DFT results

r²SCAN gives the (110) CoU surface (I213) (4.4-Å-thick slab) (remark: doubtful) a net magnetization of 0.87 μ_B/atom. HSE predicts that the (100) Mo4Nb surface (I4/m) (10.6-Å-thick slab) has a WF of 4.21 eV. GGA-PBEsol predicts that the point defect Bi_{Te} (next to 2 Cd and 2 Hg) in ordered Cd0.625Hg0.375Se0.75Te0.25 (P1) (site fraction 1/4) (remark: doubtful) has a ΔE_sub of 1.46 eV. PET-OMAD-S (machine-learned potential) gives W4VTa3 (P4/mmm) a softest optical mode frequency at q = 0 (negative if unstable) of 46.61 cm-1. r²SCAN predicts that the (001) Pd8Ir surface (I4/mmm) (3.9-Å-thick slab) has a near-Fermi-level density of states (DOS, window half-width ≈ 0.2 eV) of 1.474 states/eV per atom. GGA-PBEsol predicts that ordered K0.6Na0.4I (Immm) (remark: without LO-TO splitting) has a top zone-centre optical mode of 144 cm-1. AM05 predicts that the (100) Pb2Pt surface (I4/mcm) (7.0-Å-thick slab) has a surface energy σ of 0.52 J/m^2. r²SCAN gives the (110) ZnLi2Si surface (F-43m) (4.2-Å-thick slab) a WF of 3.11 eV. EAM (force field) gives PtNi3Al6 (P3m1) a stiffness matrix element C44 of 16.26 GPa, a Poisson's ratio from the Hill-averaged bulk and shear moduli of 0.433, a longitudinal sound velocity v_l (polycrystalline) of 4.158 km s⁻¹, a transverse sound velocity v_t of the polycrystalline aggregate of 1.425 km s⁻¹ and a θ_D from the mean sound velocity of 192.2 K. r²SCAN predicts that Mo2CrW2ZrN6 (P312) (remark: doubtful: it includes the strain energy of another functional's geometry) has a mixing energy relative to ZrW2Mo3N6 and ZrW2Cr3N6 in the P312 structure of 54.31 meV per atom. r²SCAN predicts that the point defect Ga_{Zn} (site 1 of 3) in ordered Mg0.25Zn0.75S (Cm) (site fraction 1/12) (remark: doubtful: the moment doesn't fit the electron count, so bands are partly filled on this k-mesh) has a total magnetic moment per cell of 0.778 μ_B and a largest on-site spin moment of 0.213 μ_B. PET-OMat-S (machine-learned potential) gives Al3Ni2CoZr3 (P-62m) a softest optical mode frequency at q = 0 (negative if unstable) of 126.6 cm-1. r2SCAN+D3(BJ) predicts that a freestanding sheet of ZrCu2S3 (P21/m) (1-layer slab) has a cleavage energy E_cl of 0.41 J/m^2. DFT-LDA predicts that the (11-20) ordered Mg0.25Cd0.75S0.25Te0.75 surface (R3m) (11.2-Å-thick slab) has an ionization potential (IP) of 5.57 eV. r²SCAN predicts that the (110) Cu3SrGe2 surface (C2/m) (7.8-Å-thick slab) has an average nearest-neighbor distance ⟨d_NN⟩ of 2.507 Å, a film thickness (nucleus to nucleus) of 6.975 Å and a shortest nearest-neighbor distance of 2.301 Å. r2SCAN+rVV10 predicts that the (101) surface of Cr2CoB2 (P4/mbm) (7.8 Å film) has a near-Fermi-level density of states (DOS, window half-width ≈ 0.2 eV) of 0.525 states/eV per atom, a spin polarisation of the electronic states near the Fermi level of 47.65 % and a largest on-site spin moment of 3.123 μ_B. GGA-PBEsol predicts that the point defect Al_{Cu}^0 in AlCuCr (P4/nmm) (24-atom supercell, elemental reference states) has an E_f of 0.37 eV. GGA-PBEsol predicts that the point defect N_{i}^0 in InPt6Ti (P4/mmm) (32-atom supercell, elemental reference states) has an E_f of 2.37 eV. r2SCAN+rVV10 gives the point defect Sb_{Se} (site 1 of 3) in Ag3PSe4 (Pmn21) (site fraction 1/16) (remark: doubtful: it includes the strain energy of another functional's geometry) a ΔE_sub of 1.14 eV. HSE06+D3(BJ) gives the point defect Vac_{Se}^0 (site 2 of 7) in ordered Hf0.2Zr0.8Se1.4Te0.6 (P3m1) (45-atom supercell, elemental reference states) (remark: doubtful: it includes the strain energy of another functional's geometry) an E_f of 4.50 eV. DFT-LDA gives rock-salt ScP (Fm-3m) an atomic volume of 17.6 Å³/atom. As measured, it has a volume of 18.74 Å³/atom (diffraction). r²SCAN predicts that the (10-10) GaRuMg2 surface (P63/mmc) (11.2-Å-thick slab) has a WF of 3.63 eV. r2SCAN+rVV10 predicts that the (010) double perovskite RuNiLa2O6 surface (11.3-Å-thick slab) has an ionization potential (IP) of 4.53 eV. r2SCAN+D3(BJ) gives Nb substituting for Bi (site 1 of 3) in nevskite (BiSe) (P-3m1) (1 in 18) a total magnetic moment per cell of 2.007 μ_B and a largest on-site spin moment of 1.471 μ_B.